Simulation summary

In2Ga2PAs3 [P3m1] | PBEsol+D3(BJ) | minimum optical phonon frequency ω<sub>min</sub> at the Γ point (imaginary modes negative): 36.27 cm^-1
Li<sub>2</sub>RbCsBr<sub>4</sub> [Amm2, No. 38] | PET-OMat-S (machine-learned potential) | enthalpy of formation: -1.79 eV atom⁻¹
Mg2SnGeN4 [I-4] | AK13 | conduction-band effective mass: 0.29 mₑ
SnSrN [P4/nmm, No. 129] | DFT-HSE06 | calculated energy band gap: 0.00 eV
Be<sub>2</sub>KBO<sub>3</sub>F<sub>2</sub> [R32, No. 155], -1.5% equibiaxial strain in (10-10) | DFT-PBEsol | minimum optical phonon frequency ω<sub>min</sub> at the Γ point (imaginary modes negative): 72.65 cm^-1 | relative permittivity ε<sub>r</sub> (electronic contribution, averaged over directions): 2.241 | n<sub>avg</sub> (long-wavelength limit, mean over directions): 1.497 [experiment: unstrained Be2KBO3F2 (R32): refractive index 1.472 (single crystal, at 589.3 nm, in the basal plane, oil immersion)]
PtSrAs [Fdd2, No. 43] | DFT-r2SCAN | V/N: 23.2 Å³/atom
Ni<sub>5</sub>Ta [P-62m, No. 189], fixed VNi<sub>5</sub> cell | DFT-HSE06 (remark: without LO-TO splitting) | highest optical phonon frequency at Γ: 334 cm^-1
Al<sub>2</sub>InPAs<sub>2</sub> [Cm, No. 8] | PET-OMat-S (machine-learned potential) | modulus of rigidity (Hill average): 35.77 GPa | Young's modulus (Voigt–Reuss–Hill average): 90.54 GPa | Poisson's ratio ν<sub>H</sub> in the Hill approximation: 0.266 | H<sub>V</sub> (empirical estimate): 5.402 GPa | polycrystalline P-wave velocity: 5.308 km/s | polycrystalline shear wave velocity: 2.999 km/s
Pb<sub>2</sub>Cs<sub>2</sub>Cl<sub>5</sub>Br [Amm2, No. 38] | DFT-PBEsol | conduction-band effective mass: 0.30 mₑ
In<sub>3</sub>ZnBa<sub>2</sub> [Cm, No. 8] | DFT-r2SCAN | enthalpy of formation: -0.54 eV atom⁻¹
Zn<sub>2</sub>MgSeTe<sub>2</sub> [P3m1, No. 156], uniaxially strained by +2.4% along [0001] | SCAN0 | calculated smallest valence-to-conduction band gap at the same k-point: 2.240 eV
MgGe<sub>2</sub> [R-3m, No. 166] | vdW-DF2 | average DOS within approximately ±0.2 eV of the Fermi level: 0.277 states/eV per atom | ⟨v<sub>F</sub>⟩: 7.272 10⁵ m/s
VNbGaCrO<sub>8</sub> [Cm, No. 8] | DFT-PBEsol (remark: doubtful) | hole conductivity effective mass (directional harmonic mean): 4.314 mₑ
In<sub>4</sub>PAs<sub>2</sub>Sb [P-4m2, No. 115] | WC | V/N: 29.4 Å³/atom
RhV [Pmma, No. 51] | DFT-HSE06 (remark: without LO-TO splitting) | highest optical phonon frequency at Γ: 268 cm^-1
H<sub>2</sub>AsPZrO<sub>6</sub> [P3m1, No. 156] | HSE06+D3 (remark: doubtful: two programs disagree under rVV10) | c-axis length: 5.500 Å
Sn3Ge2SiN8 [R3m], at 6 GPa | DFT-HSE06 | V/N: 10.8 Å³/atom
AgBi3S6 [P-1], +0.8% uniaxial strain along [010] | PET-OMat-S (machine-learned potential) | strain energy: 0.282 meV per atom | uniaxial stress σ (positive in tension): 0.465 GPa
InAlSb<sub>2</sub> [P-4m2, No. 115] | PET-MAD-S 1.6+D3(BJ) (machine-learned potential) | energy of mixing ΔE<sub>mix</sub> (reference states: InSb and AlSb, both in space group F-43m): 12.69 meV per atom
CsLiTe [P-6m2] | TASK (remark: doubtful) | hole conductivity effective mass (directional harmonic mean): 1.028 mₑ
Zn3Cd2S2Te3 [Cm] | DFT-HSE06 | V/N: 27.4 Å³/atom
LuSi<sub>2</sub>NbO<sub>8</sub> [I-4m2, No. 119] | PET-OMAD-S (machine-learned potential) | V/N: 10.9 Å³/atom
Rb4ZnSb2 [R-3m] | DFT-PBEsol | elastic Debye temperature θ<sub>D</sub>: 115.6 K
h-BN | evGW0@r2SCAN | calculated energy band gap: 6.16 eV [experiment: band gap 6.4 eV (hexagonal, approximate)]
Lu<sub>2</sub>O<sub>2</sub>S [P6<sub>3</sub>/mmc, No. 194] | DFT-PBEsol | elastic Debye temperature θ<sub>D</sub>: 372.5 K
GaTa<sub>2</sub>C [R-3m, No. 166] | DFT-HSE06 (remark: without LO-TO splitting) | highest optical phonon frequency at Γ: 708 cm^-1
parascandolaite (MgKF<sub>3</sub>) | AFQMC | V/N: 12.7 Å³/atom [experiment: volume 12.67 Å³/atom (diffraction)]
RbKH<sub>2</sub>F<sub>4</sub> [I422, No. 97] | vdW-DF2 | minimum optical phonon frequency ω<sub>min</sub> at the Γ point (imaginary modes negative): 93.33 cm^-1
V<sub>2</sub>ZrS<sub>4</sub>Se<sub>2</sub> [P-3m1, No. 164] | rVV10+SOC | magnetic moment: 0.23 Bohr magnetons per atom
SnGe [R-3m, No. 166] | SCAN | average DOS within approximately ±0.2 eV of the Fermi level: 0.166 states/eV per atom | ⟨v<sub>F</sub>⟩: 5.547 10⁵ m/s
InPt<sub>2</sub>Sc [P4/mmm, No. 123] | SOGGA | V/N: 17.1 Å³/atom
KTaO3 [Pm-3m] | BLYP | relative permittivity ε<sub>r</sub> (electronic contribution, averaged over directions): 5.382 | n<sub>avg</sub> (long-wavelength limit, mean over directions): 2.320 | birefringence (n<sub>e</sub> − n<sub>o</sub>): 0.000 [experiment: electronic permittivity 4.592, refractive index 2.2256 (single crystal, at 633 nm, refractive index at 1539 nm)]